Simulation summary

Ru2VSb (I4/mmm), no spin by DFT (r2SCAN) → average volume per atom 14.9 A^3/atom
TlMn3GaO8 (R-3m) by r2SCAN+rVV10 → average volume per atom 14.6 A^3/atom
Mg5AsN2I (P4/mmm) by DFT (PBE) → average volume per atom 18.1 A^3/atom
Ge2Sb4Te5 (R-3m) by DFT (PBE) → average volume per atom 31.0 A^3/atom
UNiSi3 (Cmmm) by DFT (r2SCAN) → average volume per atom 16.4 A^3/atom
Hf4Co7Ge6 (Im-3m) by DFT (PBE) → average volume per atom 14.2 A^3/atom
NaCuCoS2 (P3m1) by DFT (r2SCAN) → average volume per atom 17.2 A^3/atom
GdAsO4 (Cmcm) by DFT (PBE) → average volume per atom 15.6 A^3/atom
Be2AlF7 (R-3) by DFT (r2SCAN) → average volume per atom 12.5 A^3/atom
Mn2NiBe3 (P63/mmc) by DFT (r2SCAN) → average volume per atom 10.0 A^3/atom
RhIrO4 (P-421m) by DFT (r2SCAN) → average volume per atom 10.5 A^3/atom
TlS (Pa-3) by DFT (r2SCAN) → average volume per atom 32.9 A^3/atom; vs measured: TlS (I4/mcm): volume 25.76 Å³/atom (diffraction)
claudetite (As2O3) (P21/c) by DFT-LDA → average volume per atom 15.0 A^3/atom; vs measured: volume 15.30 Å³/atom (diffraction)
C3N3Cl3 (C2/c) by r2SCAN+D4 → average volume per atom 17.1 A^3/atom; vs measured: C3N3Cl3 (Pmmn): volume 21.63 Å³/atom (diffraction)
CoMn2F6 (P2/m) by r2SCAN+U → average volume per atom 12.5 A^3/atom
Co4F13 (Immm) by r2SCAN+U → average volume per atom 12.0 A^3/atom